First-principles data

K2S in Pnma was studied in r2SCAN+rVV10, where its magnetic moment equals 0.0 μB per atom.
Ni3GaSb in P-6m2 was studied in r2SCAN+rVV10, where its magnetic moment equals 0.0 μB per atom.
orthorhombic Ag3SbS3 in No. 19 was studied in r2SCAN, where its calculated bandgap energy equals 1.5 eV. Experimentally, Ag3SbS3 (R3c) has a band gap of 1.9 eV (approximate).
Within r2SCAN, the neutral nitrogen vacancy (V_N) in cubic CaGd3N4 in No. 221 is found to have a ΔM_tot per vacancy of 3 μB.
orthorhombic ScGaGe(010) surface in No. 63 was studied in r2SCAN, where its specific surface energy equals 0.8 J m⁻².
tetragonal K2GaAlSe4(100) surface in No. 121 was studied in r2SCAN, where its specific surface energy equals 0.2 J m⁻².
Within r2SCAN, an interstitial hydrogen atom (H_i) in tetragonal BaSrInTaO6 in No. 82 is found to have a binding energy for single-H insertion of -2.81 eV, an excess volume of the cell with one added H atom over the pristine cell of 6.4 Å3 and a change in total cell magnetisation on addition of one hydrogen atom of 1 μB.
The (11-20) surface of V3Te3I in P3m1 was studied in r2SCAN+D4, where its specific surface energy equals 0.8 J m⁻².
Within r2SCAN, monoclinic Cs2Hf9N12 in No. 12 is found to have an enthalpy of formation of -1.7 eV per atom.
hexagonal TlMgF3 in No. 194 was studied in r2SCAN+rVV10, where its magnetic moment equals 0.0 μB per atom.
tetragonal Mn7SiSb2 in No. 107 was studied in r2SCAN, where its shear modulus equals 39 GPa and its Young's modulus equals 100 GPa.
The (0001) surface of 8H-SiC in P63mc was studied in r2SCAN+rVV10 (remark: may be polar), where its specific surface energy equals 4.5 J m⁻². Experiment gives SiC (phase not stated) a mean surface energy of 2.8 J/m² (ceramic).
cubic ThFe4P12 in No. 204 was studied in r2SCAN, where its bulk modulus equals 171 GPa.
Within r2SCAN+rVV10, Sr4Bi2Se in I-42d is found to have a ρ_calc of 5.78 g/cc, a ΔE vs. competing phases of 24 meV/atom and an atomization energy per atom of 3.67 eV per atom.
Within r2SCAN, orthorhombic Zr3NiO(010) surface in No. 63 is found to have a r²SCAN adsorption energy of H of -1.27 eV.
monoclinic Na4B2O5 in No. 15 was studied in r2SCAN, where its average volume per atom equals 13 Å^3/atom. Experimentally, it has a volume of 11.42 Å³/atom (diffraction).
monoclinic HgZn(SH)SCl(001) surface in No. 11 was studied in r2SCAN+rVV10 (remark: about 1.3 eV less on a face of like energy), where its VBM depth below vacuum (semi-local functional) equals 7.09 eV and its electron affinity (semilocal DFT) equals 5.20 eV.
Within r2SCAN, tetragonal Nb2Ge in No. 140 is found to have a shear modulus of 94 GPa and a Young's modulus of 242 GPa.
Within r2SCAN, orthorhombic Ba2IrO5 in No. 62 is found to have a Wulff shape elongation of 1.64, an equilibrium crystal shape (ECS) flatness of 1.25, a percentage area of the main crystallographic form in the equilibrium habit of 38 %, an average surface energy of the equilibrium crystal shape of 0.65 J m⁻², an energy of formation of a 5 nm nanocrystal of -1.983 eV per atom and a sphericity of the equilibrium crystal shape of 0.88.
Within r2SCAN, rhombohedral Y2HfN3 in No. 166 is found to have a bulk modulus of 203 GPa.
RbBa2Sr2Ca2H5S4 in Ccce was studied in r2SCAN, where its r2SCAN electronic dielectric constant equals 3.92.
rhombohedral V4C3N in No. 166 was studied in r2SCAN, where its magnetic moment equals 0.0 μB per atom.
rhombohedral InBS3 in No. 148 was studied in r2SCAN+rVV10, where its magnetic moment equals 0.0 μB per atom.
Within r2SCAN, MgRhGa2 in Cmcm is found to have a bulk modulus of 103 GPa.